{"compound": "LaYAuSi3", "space_group": "Fmmm", "system": "Cd_Au, sublattice concentration 1/4", "method": "DFT (PBEsol)", "energy of substitution [eV]": 1.63}
{"compound": "PtBiSe", "space_group": "P213", "system": "Sb substituting for Bi, 1 in 8", "method": "r2SCAN meta-GGA", "lattice constant a [Å]": 6.492, "mean distance between the dopant and its 4 nearest neighbours [Å]": 2.667, "relative change in volume per atom [%]": -0.608}
{"compound": "NaCaClBr2", "space_group": "Cmcm", "system": "Te_Br, sublattice concentration 1/12", "method": "HSE06 hybrid DFT", "lattice constant a [Å]": 4.215, "lattice constant b [Å]": 13.73, "c [Å]": 10.08, "mean distance between the dopant and its 2 nearest neighbours [Å]": 3.143, "relative change in volume per atom [%]": 2.398}
{"compound": "Ta2Ni3(100)", "space_group": "P4/nmm", "system": "7.8 Å thick film", "method": "r2SCAN meta-GGA", "average distance from each atom to its closest neighbor [Å]": 2.494, "vertical distance between the film's topmost and bottommost nuclei [Å]": 6.135, "min. internuclear distance [Å]": 2.454}
{"compound": "Ba2In2Bi2P", "space_group": "C2/m", "system": "Si_Bi, sublattice concentration 1/8", "method": "BEEF-vdW", "density of electronic states g(E) within roughly 0.4 eV on either side of the Fermi level [states/eV per atom]": 0.304}
{"compound": "SrPd4Ag", "space_group": "F-43m", "system": "neutral Sr vacancy, 24-atom cell, from the pure elements", "method": "HSE06 hybrid DFT", "remark": "doubtful: it includes the strain energy of another functional's geometry", "formation energy [eV]": 4.14}
{"compound": "Cr2HfZrN4", "space_group": "R3m", "system": "C substituting for N (site 4 of 8), 12.5% C", "method": "DFT (PBEsol)", "lattice constant a [Å]": 3.121, "c [Å]": 57.10, "mean distance between the dopant and its 6 nearest neighbours [Å]": 2.073, "relative change in volume per atom [%]": 0.106}
{"compound": "monoclinic Sr2CoWO6", "method": "GAM", "density of electronic states g(E) within roughly 0.4 eV on either side of the Fermi level [states/eV per atom]": 0.330, "degree of spin polarisation around EF [%]": -99.88, "max. atomic spin moment ms [Bohr magnetons]": 2.627, "experiment": "ordered moment = 2.35 μB (powder, for Co, 4 K, neutron diffraction)"}
{"compound": "CaTlI3", "space_group": "P2_1/m", "system": "two-dimensional crystal, thickness of 4 layers", "method": "rVV10", "hole eff. mass (directional harmonic avg.) [m₀]": 1.429}
{"compound": "Ti2Mo8Ge3Si3", "space_group": "P1", "method": "DFT (PBEsol)", "remark": "doubtful: it relaxed to a cell whose proportions differ from the given one's by over 8%", "density of electronic states g(E) within roughly 0.4 eV on either side of the Fermi level [states/eV per atom]": 0.587}
{"compound": "In3Al2P5", "space_group": "Cm", "system": "neutral In vacancy (site 2 of 3), 30-atom cell", "method": "r2SCAN meta-GGA", "average displacement of first-nearest-neighbor atoms away from the defect site [Å]": -0.065, "maximum host-atom displacement Δr_max [Å]": 0.202}
{"compound": "HfZrC", "space_group": "P3m1", "system": "neutral V_Hf, periodic cell with 27 atoms", "method": "r2SCAN meta-GGA", "density of electronic states g(E) within roughly 0.4 eV on either side of the Fermi level [states/eV per atom]": 0.684}
{"compound": "VIrGa(10-10)", "space_group": "P-62m", "system": "6.2 Å thick film", "method": "HISS", "remark": "doubtful: the cells may be in different spin or electronic states, so their differences needn't come from the stated change", "vacuum work function [eV]": 4.31}
{"compound": "InGaSe2", "space_group": "Pmma", "system": "Pb_In, sublattice concentration 1/8", "method": "r2SCAN+D3(BJ)", "remark": "doubtful", "total spin magnetic moment of the cell [Bohr magnetons]": 0.111, "max. atomic spin moment ms [Bohr magnetons]": 0.014}
{"compound": "Ba4Ag3Cu", "space_group": "Pmm2", "system": "neutral V_Ba (next to 7 Ag), periodic cell with 32 atoms", "method": "HSE06 hybrid DFT", "density of electronic states g(E) within roughly 0.4 eV on either side of the Fermi level [states/eV per atom]": 0.617}
{"compound": "Fr5HF4(001)", "space_group": "I4/m", "system": "6.1 Å thick film", "method": "r2SCAN+D4", "electron affinity χ [eV]": 0.37}